Q: What does MS-B86bl give for the (110) face of cubic intermetallic TiV2Ir (F-43m, #216) (8.5 Å slab)?
A: The mean density of states in a window of roughly ±0.2 eV centred on EF is 1.167 states/eV per atom.

Task: estimate the DFT-PBEsol result for Ag4Al2Ga (Pm).
Answer: mean density of states in a window of roughly ±0.4 eV centred on EF 0.286 states/eV per atom and energy of mixing ΔE_mix (reference states: Ag4Al3 and Ag4Ga3, both in space group R3m) 0.756 meV atom⁻¹

Q: What does DFT (LDA) give for the (101) surface of Ta4MnSi (P4/mcc) (3.9 Å film) (remark: doubtful: it includes the strain energy of another functional's geometry)?
A: The surface energy γ is 3.02 J m⁻².

Q: What does rVV10 give for monoclinic AsOF (P2_1, #4)?
A: The b is 4.504 Å, the unit-cell parameter c is 5.541 Å and the cell angle beta (conventional cell) is 95.59 deg.

Q: What does rVV10 give for a 2D sheet of monoclinic TeAsI (P2_1/m, #11) (number of layers: 4)?
A: The calculated band gap is 0.93 eV.

Q: What does DFT (LDA) give for the (100) face of tetragonal intermetallic VPtGa (I4mm, #107) (9.7 Å slab)?
A: The mean density of states in a window of roughly ±0.2 eV centred on EF is 0.614 states/eV per atom.

Task: estimate the DFT (r2SCAN) result for a neutral Se interstitial in Hg2SeTe (R3m) (32-atom cell, from the pure elements).
Answer: E_f 0.82 eV

Task: estimate the hybrid DFT (HSE06) result for the (111) face of CaF2-type UN2 (12.1 Å slab).
Answer: ionization potential (IP) 5.99 eV

Q: What does PET-OMat-S (machine-learned potential) give for tetragonal ordered In0.8Al0.2P0.8As0.2 (I-4m2, #119)?
A: The mean atomic volume is 25.8 Å3/atom.

Q: What does BEEF-vdW give for the (10-10) face of hexagonal intermetallic Co5Ni (P-62m, #189) (14.8 Å slab) (remark: doubtful: it includes the strain energy of another functional's geometry)?
A: The surface energy γ is 2.57 J m⁻².

Q: What does DFT (r2SCAN) give for tetragonal intermetallic La2Ag3CuAl4 (P-4m2, #115)?
A: The formation enthalpy is -0.37 eV/atom.

Task: estimate the MS-PBEl result for a neutral missing phosphorus atom in tetragonal radium cadmium phosphide (RaCd2P2) (I4/mmm, #139) (25-atom cell, μi = μi(pure element)).
Answer: E_f 1.63 eV

Q: What does DD-RSH-CAM give for monoclinic titanium sulfide (TiS3) (P2_1/m, #11)?
A: The calculated widest gap in the density of states around EF is 1.157 eV and the calculated energy gap between occupied and unoccupied states is 1.157 eV.
In the lab, TiS3 (P21/m) shows an optical gap of 1.0 eV (rounded literature value).

Q: What does DFT-PBEsol give for β-quartz GeO2?
A: The ω_max(Γ) of the simulation cell is 1005 cm-1.

Task: estimate the hybrid DFT (HSE06) result for Ge substituting for Ga in LiAgGa2S4 (I-42m) (1 in 8).
Answer: calculated widest gap in the density of states around EF 1.187 eV and calculated energy gap between occupied and unoccupied states 0.000 eV

Task: estimate the rev-vdW-DF2 result for a neutral S vacancy in Sn2SSe3 (Pmn21) (24-atom cell, from the pure elements).
Answer: E_f 1.38 eV

Q: What does r²SCAN+D3(BJ)-ATM+SOC give for the (010) face of orthorhombic zirconium palladium silicide (ZrPd2Si2) (Cmc2_1, #36) (11.2 Å slab)?
A: The vacuum work function is 4.34 eV.

Task: estimate the DFT (LDA) result for the (100) face of tetragonal intermetallic AgIn8 (I4/mmm, #139) (9.8 Å slab) (remark: doubtful: it includes the strain energy of another functional's geometry).
Answer: surface energy γ 0.49 J m⁻²

Q: What does WC give for tetragonal intermetallic WNi6Ga (P4/mmm, #123)?
A: The mean density of states in a window of roughly ±0.4 eV centred on EF is 0.747 states/eV per atom.

Task: estimate the PBEsol+DMFT result for orthorhombic NbAsSe (Immm, #71).
Answer: largest local d moment surviving at long times in the paramagnet 0.140 μB, largest equal-time local magnetic moment of any d shell 1.690 μB and mass enhancement m*/m 1.089

Task: estimate the hybrid DFT (HSE06) result for orthorhombic intermetallic Ni2PtAgCu4 (Pmm2, #25).
Answer: calculated band gap 0.00 eV

Task: estimate the DFT (r2SCAN) result for a germanium dopant on a silicon site in hexagonal calcium nickel silicide (CaNi3Si2) (P6/mmm, #191) (site fraction 1/12).
Answer: mean density of states in a window of roughly ±0.4 eV centred on EF 0.535 states/eV per atom

Q: What does DFT (LDA) give for orthorhombic hafnium selenide (HfSe5) (Cmcm, #63)?
A: The formation enthalpy is -0.69 eV/atom.

Q: What does PET-MAD-S 1.6 (machine-learned potential) give for rhombohedral ordered Hf0.5Zr0.25Ti0.25N (R-3m, #166)?
A: The K0 is 223 GPa.

Q: What does DFT (r2SCAN) give for a mercury dopant on a gallium site (site 4 of 5) in triclinic InGa5As3Sb3 (P1, #1) (site fraction 1/20) (remark: doubtful)?
A: The substitution energy is 1.20 eV.

Task: estimate the DFT-PBEsol result for orthorhombic Fr3KBr3Cl (Amm2, #38).
Answer: formation enthalpy -1.83 eV/atom

Q: What does DFT (r2SCAN) give for a neutral missing copper atom (site 1 of 4) in trigonal intermetallic Au2Cu4Sn3Bi3 (P3m1, #156) (36 atoms per supercell)?
A: The mean outward displacement of first-shell atoms from the defect site is -0.050 Å and the maximum change in position of a host atom is 0.085 Å.

Task: estimate the hybrid DFT (HSE06) result for the (11-20) face of rhombohedral yttrium hafnium phosphide (YHfP2) (R-3m, #166) (3.8 Å slab) (remark: doubtful: it includes the strain energy of another functional's geometry).
Answer: surface energy γ 1.41 J m⁻²

Q: What does MACE-MPA-0 (machine-learned potential) give for monoclinic Ca2Pd3RhGe2P2 (C2, #5)?
A: The K0 is 88 GPa.

Q: What does DFT-PBEsol give for the (11-20) face of trigonal ordered Mg0.5Cd0.5S0.75Te0.25 (P3m1, #156) (8.4 Å slab)?
A: The EA is 3.77 eV.

Task: estimate the HISS result for the (010) surface of Mg2CdTe3 (Cc) (13.7 Å film).
Answer: ionization potential (IP) 6.50 eV

Task: estimate the DFT-PBEsol result for VPd (P4/mmm).
Answer: Debye characteristic temperature from elastic data 466.5 K